Zr(SeO3)2 (P21/c) by HSE => theoretical energy gap 5.2 eV
CdSb2 (P41212) by r2SCANh => theoretical energy gap 1.3 eV
WMoSe2S2 (P-6m2) by HSE06+D3 => theoretical energy gap 0.9 eV [measured: WMoSe2S2 (alloy, P63/mmc): optical gap = 1.74 eV (nanostructure, UV-Vis absorbance)]
LiYCd2Te4 (P-3m1) by G0W0 with spin-orbit coupling => theoretical energy gap 1.9 eV